DFT results

Formula & Symmetry & System & expt. & Method & Remark & Result \\
\hline
NaRhF6 & R-3 & - & - & PBEsol & - & enthalpy of formation -1.82 eV/atom \\
Ba3Sc2ZrO9 & P-3m1 & - & - & MS-PBEl & doubtful: it includes the strain energy of another functional's geometry & enthalpy of formation -2.95 eV/atom \\
Fe4Pd3Pt & C222 & - & - & EAM (force field) & - & G$_{Hill}$ 51.54 GPa; Young's modulus (Voigt–Reuss–Hill average) 141.2 GPa; Γ-point frequency of the computational cell's topmost phonon branch 248.5 cm⁻¹; Voigt-Reuss-Hill Poisson ratio ν$_{VRH}$ 0.370; speed of sound (longitudinal, polycrystalline) 4.621 km/s; speed of sound (shear waves, polycrystal) 2.101 km/s \\
Cu3Au-type ZrPt$_3$ & - & +0.75% biaxial strain in the (001) plane & unstrained ZrPt3 (Pm-3m): volume = 15.88 Å³/atom (diffraction) & LDA & - & atomic volume 15.7 A^3/atom \\
ScLa & P4/nmm & - & - & revTPSS & - & enthalpy of formation 0.08 eV/atom \\
cubic Cu$_3$SbS$_4$ & #215 & -1.2% uniaxial strain along [111] & - & r²SCAN & - & softest optical mode frequency at q = 0 (negative if unstable) 74.29 cm⁻¹ \\
cubic spinel Ge$_3$N$_4$ & - & +2% uniaxial strain along [001] & - & Hartree-Fock & - & softest optical mode frequency at q = 0 (negative if unstable) 158.5 cm⁻¹ \\
tetragonal YCoAl$_5$ & #123 & on the lattice of ScCoAl5 & - & r2SCAN+rVV10 & - & average DOS within approximately ±0.2 eV of the Fermi level 0.248 states/eV per atom \\
trigonal BaAlAs$_2$O$_8$ & #164 & on the lattice of BaAlP2O8 & - & r²SCAN & - & theoretical bandgap 0.00 eV \\
rhombohedral ordered In$_{0.4}$Ga$_{0.2}$Al$_{0.4}$N & #160 & - & - & r²SCAN & - & cell length a 3.275 Å; c 40.69 Å; crystallographic density D$_x$ 5.578 g/cm^3; average distance from each atom to its closest neighbor 1.948 Å; d$_{min}$(Ga–first shell) 1.951 Å; longest Ga bond length in the first coordination shell 1.994 Å \\
orthorhombic CsRbNiO$_2$ & #63 & - & - & HSE06 & - & magnetization M 0.40 μB/atom \\
RbCsHg2As2 & P-3m1 & - & - & PBE0 & doubtful: the k-mesh, or the interpolation on it, may be too coarse & theoretical bandgap 0.45 eV \\
tetragonal TiNb$_2$Mo$_3$ & #123 & - & - & PBEsol & - & atomic volume 16.0 A^3/atom \\
CsSrTlI6 & P312 & - & - & r²SCAN & without LO-TO splitting & highest-frequency Γ mode without LO–TO splitting 130 cm⁻¹ \\
orthorhombic La$_2$ZrScGe$_2$ & #71 & - & - & r²SCAN & - & average DOS within approximately ±0.2 eV of the Fermi level 1.255 states/eV per atom \\
Ag2Se & P212121 & - & Debye temperature = 141 K (298 K) & r²SCAN & - & G$_{Hill}$ 14.00 GPa; Young's modulus (Voigt–Reuss–Hill average) 39.20 GPa; Voigt-Reuss-Hill Poisson ratio ν$_{VRH}$ 0.401; speed of sound (longitudinal, polycrystalline) 3.224 km/s; speed of sound (shear waves, polycrystal) 1.313 km/s; Debye temperature from elastic wave velocities 162.8 K \\